DFT results

We ran r2SCAN on CdLaScO4 [I4mm] and found that its volume per atom is 15 Å³ per atom.

When Al4HfBa [F-43m] (+2% biaxial strain in (111), no Poisson relaxation) is calculated with MACE-MPA-0 (machine-learned potential), the energy relative to the unstrained structure is 8.511 meV/atom and the avg. in-plane stress (+ = tension) is 3.074 GPa.

When hexagonal WSi2 [P6222] (+0.75% biaxial strain in the (10-10) plane) is calculated with PBEsol, the volume per atom is 14 Å³ per atom. As measured, unstrained WSi2 (I4/mmm) has a volume of 13.48 Å³/atom (diffraction).

When TlCl [Cmcm] is calculated with PBEsol, the polycrystalline shear wave velocity is 1.000 km s⁻¹ and the Debye temperature from elastic constants is 109.0 K. Measurements on TlCl (CsCl type, Pm-3m) find a transverse speed of sound of 1.147 km/s (300 K, Hill average from single-crystal constants, ultrasonic pulse). Measurements on TlCl (Pm-3m) find a Debye temperature of 141 K (from elastic constants, ultrasonic elastic constants at 150-300 K).

When Hg4CdMg3O8 [Pm] is calculated with WC, the theoretical E_g is 0.2 eV.

We ran PBE on La2Ti2O7 [Cmc21] (-1.5% biaxial strain in the (001) plane) and found that its unit cell dimension a is 3.844 Å, its b is 25.45 Å, its c lattice constant is 5.801 Å, its density is 5.683 g cm⁻³, its average nearest-neighbor distance is 1.970 Å and its shortest center-to-vertex distance in the La coordination polyhedron is 2.387 Å. In the lab, unstrained La2Ti2O7 (monoclinic layered perovskite, P21) shows a density of 5.78 g/cm³ (theoretical density from unit cell).

When Te [Pm-3m] is calculated with PBE+D3(BJ), the density is 6.764 g cm⁻³, the average nearest-neighbor distance is 3.152 Å, the unit cell dimension a is 3.152 Å and the minimum distance from Te to any other atom is 3.152 Å. Measurements on Te (hexagonal-rhombohedral, metallic, P3121) find a density of 6.24 g/cm³.

We ran MACE-MPA-0+D3(BJ) (machine-learned potential) on LiAsSe2 [Cm] and found that its formation energy per atom is -0.6 eV per atom.